Simulation summary

Task: estimate the DFT-PBEsol result for hexagonal La6ZnCuAl6Si4 in P-62m.
Answer: formation energy per atom -0.57 eV atom⁻¹

Task: estimate the SCAN+rVV10 result for tetragonal TaPt6Sn in P4/mmm.
Answer: formation energy per atom -0.59 eV atom⁻¹

Task: estimate the r2SCAN-L result for tetragonal triniobium aluminide in P4/mmm.
Answer: density of states within about 0.2 eV of the Fermi energy 0.681 states/eV per atom

Task: estimate the DFT-r2SCAN result for CoIrCuZn in F-43m.
Answer: cell volume per atom 12.8 Å^3/atom

Task: estimate the rVV10 result for hexagonal Fe3SiTe2 in P63/mmc.
Answer: elastic stiffness coefficient c13 16.38 GPa, elastic stiffness coefficient c33 56.89 GPa, elastic stiffness coefficient c44 11.46 GPa, largest single-site spin moment (m_max) 2.275 μ_B and Poisson's ratio (Hill) 0.311

Task: estimate the DFT-HSE06 result for C8H24N6NiO4 in P-1.
Answer: largest single-site spin moment (m_max) 1.679 μ_B

Q: What does PET-OMat-S (machine-learned potential) give for Ca2MnN3 in P-1?
A: The softest optical mode frequency at q = 0 (negative if unstable) is 123.8 cm⁻¹.

As measured, MgWO4 (wolframite, P2/c) has a = 4.689, b = 5.675, c = 4.928 Å (powder x-ray diffraction, on the paper's own axes). As measured, unstrained MgWO4 (monoclinic, P2/c) has a density of 6.8 g/cm³.
Q: What does DFT-HSE06 give for monoclinic magnesium tungstate (-1% uniaxial strain along [010])?
A: The length of lattice vector a is 4.706 Å, the lattice constant b is 5.627 Å, the unit-cell parameter c is 4.939 Å, the crystal density is 6.912 g/cm³, the average distance from each atom to its closest neighbor is 1.871 Å and the shortest bond length from W to its first coordination sphere is 1.788 Å.

Q: What does DFT-HSE06 give for IrMn8 in I4/mmm (on the lattice of IrNi8)?
A: The calculated VBM–CBM gap is 0.00 eV.

Task: estimate the SevenNet-l3i5 (machine-learned potential) result for trigonal Al3As2Se in P-3m1.
Answer: softest optical mode frequency at q = 0 (negative if unstable) 58.57 cm⁻¹

Q: What does r2SCAN+D3(BJ) give for Hf3Ti2S5Se5 in Cm (-3% biaxial strain in the (010) plane)?
A: The length of lattice vector a is 13.28 Å, the lattice constant b is 3.645 Å, the unit-cell parameter c is 13.38 Å, the crystal density is 6.085 g/cm³, the average distance from each atom to its closest neighbor is 2.485 Å and the shortest bond length from Se to its first coordination sphere is 2.469 Å.

When TaS3 (P21/m) is measured, the volume is 18.56 Å³/atom (diffraction).
Q: What does HSE06+D3(BJ) give for orthorhombic tantalum trisulfide in Cmcm?
A: The cell volume per atom is 17.2 Å^3/atom.

Task: estimate the PBEsol+DMFT result for orthorhombic VSn2 in Fddd.
Answer: largest paramagnetic-state d-shell local moment at long times 0.448 μ_B, largest unscreened (instantaneous) d-shell local moment 1.962 μ_B and quasiparticle mass enhancement 1.393

Task: estimate the DFT-PBEsol result for hexagonal LaTlSeTe in P-6m2.
Answer: Debye temperature from elastic wave velocities 164.8 K

Task: estimate the DFT-HSE06 result for orthorhombic Sc2Se2Te in Immm (+1% biaxial strain in the (001) plane).
Answer: length of lattice vector a 4.010 Å, lattice constant b 5.420 Å, unit-cell parameter c 12.57 Å, crystal density 4.565 g/cm³, average distance from each atom to its closest neighbor 2.736 Å and shortest bond length from Te to its first coordination sphere 2.911 Å

Q: What does DFT-r2SCAN give for rhombohedral Ta7Co6 in R-3m (+1% biaxial strain in the (0001) plane)?
A: The length of lattice vector a is 4.984 Å, the unit-cell parameter c is 25.84 Å, the crystal density is 14.52 g/cm³, the average distance from each atom to its closest neighbor is 2.546 Å, the shortest bond length from Co to its first coordination sphere is 2.433 Å and the distance from cobalt to the furthest atom in its first coordination sphere is 3.031 Å.

Task: estimate the SG4 result for monoclinic CuCaAlSe3 in Cm.
Answer: conduction-band effective mass 0.18 m_0

Q: What does DFT-PBEsol give for tetragonal Ta5Os in P4/mmm?
A: The softest optical mode frequency at q = 0 (negative if unstable) is 82.68 cm⁻¹.

Task: estimate the DFT-PBEsol result for YMn2PbSi in I4mm (remark: not the ground state).
Answer: cell volume per atom 18.0 Å^3/atom

Task: estimate the GFN1-xTB (tight binding) result for tetragonal SnC2Si13 in P-42m.
Answer: cell volume per atom 19.3 Å^3/atom

Q: What does DFT-PBEsol give for trigonal Mn2Ga2Si in P-3m1?
A: The elastic stiffness coefficient c13 is 49.37 GPa, the elastic stiffness coefficient c33 is 295.2 GPa, the elastic stiffness coefficient c44 is 66.64 GPa, the largest single-site spin moment (m_max) is 1.794 μ_B, the magnetocrystalline anisotropy energy (positive for an easy axis) is 0.139 meV per atom and the MCA energy density (+ easy axis, − easy plane) is 1.616 MJ/m³.

Task: estimate the DD-RSH-CAM result for H-type lanthanum disilicate (-1.5% uniaxial strain along [010]).
Answer: calculated lowest direct bandgap 8.667 eV

Q: What does DFT-HSE06 give for CsHTe in P21/m?
A: The crystal density is 3.506 g/cm³, the average distance from each atom to its closest neighbor is 2.267 Å, the length of lattice vector a is 5.245 Å, the lattice constant b is 6.038 Å, the unit-cell parameter c is 7.993 Å and the conventional unit-cell parameter β is 101.9 degrees.

Q: What does DFT (LDA) give for monoclinic Hg3Bi2S2Cl8 in C2/m (+1.6% biaxial strain in the (100) plane)?
A: The conduction-band effective mass is 1.21 m_0.